DFT results

## MoCoIr [No. 74]
SevenNet-l3i5 (machine-learned potential) results
remark: without LO-TO splitting
highest phonon wavenumber at q = 0 (without LO–TO splitting): 369 cm^-1

## CdO [F-43m], +1% biaxial strain in the (110) plane
DFT-PBEsol results
lowest optical phonon frequency at Γ (imaginary shown as negative): 325.2 cm^-1

## ZrMoS<sub>4</sub> [No. 10]
r²SCAN+rVV10 results
remark: doubtful: it includes the strain energy of another functional's geometry
E<sub>form</sub>: -1.2 eV/atom

## Rb<sub>3</sub>K<sub>3</sub>Ag<sub>2</sub>O<sub>2</sub> [No. 99]
MACE-MPA-0 (machine-learned potential) results
E<sub>form</sub>: -0.6 eV/atom

## Mn<sub>2</sub>Te<sub>3</sub> [No. 167], (0001) plane strained biaxially by -1.6%
DFT-PBEsol results
calculated electronic band gap: 0.0 eV

## PtZnSeTe [No. 123], under uniaxial strain of +2.4% in the [110] direction, other dimensions fixed
DFT-r2SCAN results
calculated electronic band gap: 0.0 eV

## VNbO<sub>4</sub> [No. 65]
DFT-PBE results
N(E) within ~0.2 eV of E<sub>F</sub>: 0.562 states/eV per atom
spin polarisation of the electronic states near the Fermi level: 82.81 %
highest spin magnetic moment among all atomic sites: 1.495 μB

## Pd<sub>2</sub>Ni<sub>2</sub>SiGe<sub>3</sub> [No. 6]
DFT-r2SCAN results
calculated electronic band gap: 0.0 eV

## WSi3C4 [P3m1]
PET-MAD-S 1.6 (machine-learned potential) results
C44: 103.3 GPa
Poisson's ratio ν<sub>H</sub> in the Hill approximation: 0.248
longitudinal acoustic velocity (polycrystalline average): 8.188 km/s
polycrystalline transverse sound velocity: 4.738 km/s
Debye temperature Θ<sub>D</sub> from the average sound velocity: 706.6 K

## 2H-SiC [P63mc]
PET-MAD-S 1.6 (machine-learned potential) results
ΔE relative to Cm: -966.2 meV atom⁻¹

## Sr<sub>2</sub>NiTeO<sub>6</sub> [No. 87]
MACE-MPA-0 (machine-learned potential) results
remark: not the ground state
mean atomic volume: 13 Å3/atom
lab value: Sr2NiTeO6 (C2/m): volume 12.34 Å³/atom (diffraction)

## Pt<sub>2</sub>Ni<sub>2</sub>SiGe<sub>3</sub> [No. 6]
DFT-r2SCAN results
N(E) within ~0.2 eV of E<sub>F</sub>: 0.259 states/eV per atom

## YAlGa<sub>2</sub>N<sub>4</sub> [No. 82], +0.8% uniaxial strain parallel to [001]
optB88-vdW results
hole eff. mass (directional harmonic avg.): 1.790 mₑ

## SnGe<sub>4</sub>STe<sub>4</sub> [No. 160], (0001) plane strained biaxially by +2.4%
rev-vdW-DF2 results
lattice parameter a: 4.292 Å
c: 52.07 Å
mass per unit volume: 5.707 g/cm3
mean nearest-neighbor separation: 2.863 Å
d<sub>min</sub>(Te–first shell): 2.881 Å
longest Te–neighbour distance in the first coordination sphere: 3.218 Å

## Sn<sub>2</sub>Si<sub>5</sub>Ge<sub>7</sub> [No. 44], ordered Imm2 structure with 48% unlike-atom pairs
DFT-PBEsol results
E<sub>form</sub>: 0.0 eV/atom

## SnSi<sub>4</sub>C<sub>5</sub> [No. 156]
TPSS results
calculated direct band gap: 2.462 eV

## ZrMoSe<sub>2</sub>Te<sub>2</sub>, 2D sheet
DFT (LDA) results
N(E) within ~0.2 eV of E<sub>F</sub>: 0.623 states/eV per atom

## ScBiO<sub>4</sub> [No. 82]
DFT-PBEsol results
incompressibility: 9 GPa

## Zn<sub>6</sub>SSe<sub>5</sub> [No. 156]
AM05 results
remark: without LO-TO splitting
highest phonon wavenumber at q = 0 (without LO–TO splitting): 339 cm^-1

## Pt3PdGeSi3 [Pm], at 16 GPa
DFT-r2SCAN results
N(E) within ~0.2 eV of E<sub>F</sub>: 0.206 states/eV per atom

## NiPd [No. 187], using the NiCu cell parameters
DFT-PBE results
N(E) within ~0.2 eV of E<sub>F</sub>: 1.665 states/eV per atom
average Fermi velocity: 2.550 10⁵ m/s
spin polarisation of the electronic states near the Fermi level: -75.28 %
highest spin magnetic moment among all atomic sites: 0.778 μB

## CdMnTe2 [Pmn21]
DFT (LDA) results
remark: not the ground state
net magnetic moment μ: 1.2 μ_B/atom

## ZrS<sub>2</sub>, 2D sheet
DFT-PBE results
average in-plane Young's modulus of the sheet: 72.62 N/m

## KY<sub>3</sub>S<sub>3</sub>TeSe [No. 174]
PET-OMat-S (machine-learned potential) results
mean atomic volume: 41 Å3/atom

## BiAlCr2 [P21], +3% biaxial strain in the (001) plane
DFT (LDA) results
mean atomic volume: 16 Å3/atom

## Sb<sub>2</sub>Te<sub>3</sub> [No. 166]
optB88-vdW results
mean atomic volume: 34 Å3/atom
lab value: volume 31.97 Å³/atom (302 K, diffraction)

## PbZnSSe [Pmm2]
DFT-r2SCAN results
mass per unit volume: 5.638 g/cm3
mean nearest-neighbor separation: 2.522 Å
lattice parameter a: 4.065 Å
unit cell dimension b: 4.262 Å
c: 6.521 Å
Zn-site bond length averaged over the 4 nearest neighbours: 2.435 Å

## hexagonal close-packed Ni
DFT-PBEsol results
remark: doubtful
average Fermi velocity: 1.974 10⁵ m/s

## SrMnPbBi [No. 139]
MACE-MPA-0 (machine-learned potential) results
remark: not the ground state
G<sub>Hill</sub>: 15.42 GPa
polycrystalline Young's modulus (Hill): 39.44 GPa
C11: 51.33 GPa
C12: 21.96 GPa
C13: 20.39 GPa
C33: 41.50 GPa

## V<sub>6</sub>AlSiC<sub>4</sub> [No. 187]
DFT-PBE results
N(E) within ~0.4 eV of E<sub>F</sub>: 0.556 states/eV per atom

## SrRu<sub>2</sub>As<sub>2</sub> [No. 139]
DFT-PBEsol results
N(E) within ~0.2 eV of E<sub>F</sub>: 0.341 states/eV per atom

## HfSnSi2O8 [I-4m2]
MACE-MPA-0 (machine-learned potential) results
remark: without LO-TO splitting
highest phonon wavenumber at q = 0 (without LO–TO splitting): 963 cm^-1